{"compound": "La4BiCl5", "space_group": "C2/m", "method": "r2SCAN+rVV10", "volume [Å³/atom]": 30.6}
{"compound": "SnRu4Ta3", "space_group": "Pmmm, No. 47", "method": "r²SCAN", "electrons per atom (filled shells, Sn 5p)": 2.7, "band centre from the Fermi level (filled shells, Sn 5p) [eV]": -4.75}
{"compound": "Nb2Zn3Al3", "space_group": "Pmmm", "method": "r²SCAN", "volume [Å³/atom]": 15.2}
{"compound": "Ga2Pd3La", "space_group": "P6/mmm, No. 191", "method": "r²SCAN", "calculated band gap [eV]": 0.00}
{"compound": "Au2CaSb", "space_group": "Fm-3m, No. 225", "method": "r²SCAN", "colour CIELAB (L*)": 83, "colour CIELAB (a*)": 7, "colour CIELAB (b*)": 7, "colour CIELAB (C*)": 10}
{"compound": "Ga2CuNiCa", "space_group": "I-4m2, No. 119", "method": "r²SCAN", "interband ε2 (3 eV)": 6.8, "interband ε2 (5 eV)": 6.5}
{"compound": "TiTcBe4", "space_group": "F-43m", "method": "r²SCAN", "nearest neighbours (Be–Be) [Å]": 2.19, "nearest neighbours (Tc–Be) [Å]": 2.59, "nearest neighbours (Ti–Be) [Å]": 2.60}
{"compound": "NbCrGaC", "space_group": "P-3m1", "method": "r²SCAN", "mean interband ε2 from 800 to 2500 nm": 38}
{"compound": "IrTiGe", "space_group": "Pnma, No. 62", "method": "r²SCAN", "calculated band gap with spin-orbit coupling [eV]": 0.00, "measured": "band gap = 0 eV (a metal, no gap)"}
{"compound": "Sn2RbCs2F7", "space_group": "C2/m, No. 12", "method": "r²SCAN", "calculated least direct gap [eV]": 3.78, "calculated band gap with spin-orbit coupling [eV]": 3.67}
{"compound": "La3MgC", "space_group": "C2/m", "method": "r²SCAN", "mean Bader basin volume (La) [Å³]": 29.9, "mean Bader basin volume (Mg) [Å³]": 34.3, "mean Bader basin volume (C) [Å³]": 19.0}
{"compound": "Au2RhSc3", "space_group": "P4/mmm, No. 123", "method": "r²SCAN", "interband ε2 (3 eV)": 6.8, "interband ε2 (5 eV)": 9.0}